Q: What does DD-PBE0 give for Pd replacing Mo in molybdite (molybdic oxide) (12.5% Pd doping)?
A: The calculated widest gap near the Fermi level is 2.013 eV, the calculated gap between filled and empty levels is 2.013 eV, the net spin moment of the cell is 2 μB and the largest spin moment on one atom is 0.795 μB.
In the lab, undoped MoO3 (orthorhombic layered, Pnma) shows a band gap of 3.0 eV.

Task: estimate the HSE06 hybrid DFT result for the (11-20) BaGaAl surface in #187 (d_slab = 13.3 Å) (remark: doubtful: it includes the strain energy of another functional's geometry).
Answer: surface energy 0.87 J/m²